{"compound": "K3InAs2", "space_group": "Ibam, orthorhombic", "method": "HSE", "calculated band gap [eV]": 1.29}
{"compound": "Cd4Te3Se", "space_group": "Pmn21, orthorhombic", "system": "(110) surface", "method": "r²SCAN", "surface energy [J/m2]": 0.25}
{"compound": "Ca4Ir7Ge6", "space_group": "Im-3m, cubic", "method": "r²SCAN", "volume [Å³/atom]": 17.1}
{"compound": "NaCl-type gallium(III) nitride", "method": "HSE06 with spin-orbit coupling where it matters, at 300 K", "density-of-states mass of the holes in HSE06 [mₑ]": 5.40}
{"compound": "Y6Mg6N4Se7Br2F2", "space_group": "C2/m, monoclinic", "system": "(20-3) surface", "method": "r²SCAN", "surface energy [J/m2]": 0.55}
{"compound": "LuHf2ZrN5", "space_group": "Cm", "method": "r²SCAN", "shear modulus [GPa]": 71, "Young's modulus [GPa]": 184}
{"compound": "Bi2Po", "space_group": "P21/m, monoclinic", "method": "r2SCAN+rVV10", "density [g/cm³]": 8.88, "energy above competing phases [meV/atom]": 146, "cohesive energy [eV/atom]": 2.47, "states at Fermi level [per eV per atom]": 0.17}
{"compound": "NiFeTi2O6", "space_group": "P1, triclinic", "method": "r2SCAN+U", "net magnetic moment [μB/atom]": 0.00}
{"compound": "BeGaAlSbAsTe", "space_group": "P3m1, trigonal", "method": "G0W0 with spin-orbit coupling", "calculated band gap [eV]": 1.19}
{"compound": "Gd16Bi2O27", "space_group": "C2/m, monoclinic", "method": "r²SCAN", "density [g/cm³]": 8.53, "energy above competing phases [meV/atom]": 30, "cohesive energy [eV/atom]": 6.66}
{"compound": "K3Si2As3", "space_group": "Cm, monoclinic", "system": "ISPIN = 1", "method": "r2SCAN+rVV10", "density [g/cm³]": 2.66, "cohesive energy [eV/atom]": 3.11}
{"compound": "PbLa2S4", "space_group": "Fd-3m, cubic", "method": "r²SCAN", "density [g/cm³]": 4.58, "energy above competing phases [meV/atom]": 90, "cohesive energy [eV/atom]": 5.10}
{"compound": "V2TcFe", "space_group": "Fm-3m, cubic", "system": "(311) surface", "method": "r²SCAN", "work function [eV]": 3.87}
{"compound": "HfAu", "space_group": "P4/nmm, tetragonal", "method": "r²SCAN", "density [g/cm³]": 16.17, "energy above competing phases [meV/atom]": -24, "cohesive energy [eV/atom]": 5.48, "states at Fermi level [per eV per atom]": 0.47}
{"compound": "K4W4O13", "space_group": "Cmcm, orthorhombic", "method": "r²SCAN", "shear modulus [GPa]": 73, "Young's modulus [GPa]": 182}
{"compound": "Ti2FeH2", "space_group": "I4/mmm, tetragonal", "method": "r²SCAN", "largest atomic moment [μB]": 2.02, "magnetisation [T]": 0.00, "size of the spin polarisation at Fermi level [%]": 0.00, "lead of parallel spins over the best other order [meV per magnetic atom]": -35}
{"compound": "NaZr2N3", "space_group": "Immm, orthorhombic", "system": "(011) surface", "method": "r²SCAN", "surface energy [J/m2]": 1.13}
{"compound": "Ta6WFe6", "space_group": "R-3m, rhombohedral", "system": "(0001) surface", "method": "r²SCAN", "surface energy [J/m2]": 3.00}
{"compound": "Na2MgRuH6", "space_group": "Fm-3m, cubic", "method": "r²SCAN", "binding energy of a hydrogen-like donor [meV]": 93.13, "orbital radius of a hydrogen-like donor [Å]": 7.7, "static permittivity that screens a point charge": 10.2}
{"compound": "La3TaSeS6", "space_group": "P63, hexagonal", "system": "(20-21) surface", "method": "r²SCAN", "remark": "perhaps lowered by a distortion", "surface energy [J/m2]": 0.56}
{"compound": "Bi2In4S9", "space_group": "P21/m", "method": "HSE06+D3", "net magnetic moment [μB/atom]": 0.00}
{"compound": "PtV5F24", "space_group": "P-1, triclinic", "method": "r2SCAN+rVV10", "formation energy [eV/atom]": -2.84}
{"compound": "RhInSn2", "space_group": "Cmce, orthorhombic", "method": "r²SCAN", "bulk modulus [GPa]": 75}
{"compound": "La3Y2Ge3", "space_group": "P63/mcm, hexagonal", "method": "r²SCAN", "formation energy [eV/atom]": -0.84}
{"compound": "CsTe4", "space_group": "I4/mmm, tetragonal", "method": "r²SCAN", "formation energy [eV/atom]": -0.27}
{"compound": "Pr2Si2S7", "space_group": "P21/c, monoclinic", "method": "r²SCAN", "remark": "4f moments left out", "net magnetic moment [μB/atom]": 0.00}
{"compound": "MoHg7As6P7", "space_group": "R3, rhombohedral", "method": "r2SCAN+rVV10", "formation energy [eV/atom]": 0.13}
{"compound": "Sc5Hg2B8", "space_group": "P-3m1, trigonal", "system": "(0001) surface", "method": "r²SCAN", "work function [eV]": 4.27}
{"compound": "Ta3MoS6", "space_group": "P63/mcm", "method": "r2SCAN+rVV10", "largest atomic moment [μB]": 1.44, "magnetisation [T]": 0.00, "size of the spin polarisation at Fermi level [%]": 0.00, "lead of parallel spins over the best other order [meV per magnetic atom]": -7}
{"compound": "Bi2Sc3SbO12", "space_group": "Cmmm, orthorhombic", "method": "r2SCAN+rVV10", "net magnetic moment [μB/atom]": 0.00}
{"compound": "Ba2Sn2Bi", "space_group": "Cmmm, orthorhombic", "system": "(010) surface", "method": "r2SCAN+rVV10", "surface energy [J/m2]": 0.39}
{"compound": "rock-salt aluminum nitride", "measured": "bulk modulus 304 GPa (shock compression equation of state)", "method": "r²SCAN", "bulk modulus [GPa]": 276}